- Pt3InAgO8 (R3m, no. 160): PW91 calculated smallest valence-to-conduction band gap at the same k-point 0.530 eV
- In2GaAs3 (Cmcm, no. 63), at 6 GPa: DFT (PBE) N(E) within ~0.4 eV of EF 0.480 states/eV per atom
- Sn3S2Se4 (P-3m1, no. 164), 17% unlike-species pairs, P-3m1 ordering: PBE+D3(BJ) volume per atom 24.4 Å³/atom
- InSc2P3 (P-6m2, no. 187): DFT (PBEsol) E_f -0.87 eV per atom
- MoWSeTe3 (P3m1, no. 156), -2.25% (0001) biaxial strain: rev-vdW-DF2 a 3.399 Å, lattice constant c 13.96 Å, density 8.813 g/cm3, average nearest-neighbor distance 2.662 Å, shortest Te–neighbor distance in the first coordination shell 2.716 Å, d_max from Te to its first coordination shell 2.719 Å
- ordered RuGe0.25Si0.75 (R3, no. 146), ε_[0001] = +1.5%, uniaxial: DFT (PBE) calculated smallest valence-to-conduction band gap at the same k-point 0.247 eV
- AlNi6Au (P4/mmm, no. 123): PET-OMat-S (machine-learned potential) softest optical mode frequency at q = 0 (negative if unstable) 111.0 cm^-1
- LaRbAsCl (R3m, no. 160): PET-OMAD-S (machine-learned potential) G_VRH 15.85 GPa, modulus of elasticity (Hill average) 40.20 GPa, single-crystal elastic constant C11 50.33 GPa, single-crystal elastic constant C12 23.46 GPa, single-crystal elastic constant C13 15.69 GPa, single-crystal elastic constant C33 50.16 GPa
- Sr3HfZr2O9 (P4/mmm), on the lattice of Sr3HfTi2O9: hybrid DFT (HSE06) calculated bandgap energy 5.17 eV
- ordered MoS0.5Se1.5 (P3m1, no. 156), -1% (0001) biaxial strain: GFN1-xTB (tight binding) (remark: doubtful: it relaxed to a cell whose proportions differ from the given one's by over 8%) hole effective mass (harmonic mean over directions) 1.273 m0, strain-induced change in total energy 2.115 meV atom⁻¹, mean in-plane normal stress in the tension-positive convention -1.713 GPa
- ZnCu3O4 (Pmm2, no. 25): DFT (PBEsol) E_f -0.71 eV per atom
- Na3As (P6_3/mmc, no. 194): DFT (LDA) (remark: without LO-TO splitting) highest phonon wavenumber at q = 0 (without LO–TO splitting) 223 cm^-1
- rhombohedral Sb, ε_[0001] = +1.2%, uniaxial: PET-OMat-S (machine-learned potential) volume per atom 32.2 Å³/atom; vs experiment: unstrained Sb (R-3m): volume = 30.14 Å³/atom (diffraction)
- PtVS2Se2, sheet, keeping the SnPtS2Se2 lattice: DFT (PBE) magnetic moment 0.17 μB per atom
- Sn2NbS3Se3 (P3m1, no. 156), (0001) plane strained biaxially by -4.5%, remaining dimensions unchanged: DFT (LDA) calculated bandgap energy 0.00 eV
- Ga4Te3S (Cmmm): DFT (PBE) (remark: doubtful: the gap is so narrow that the bands may be crossed or inverted) calculated bandgap energy 0.06 eV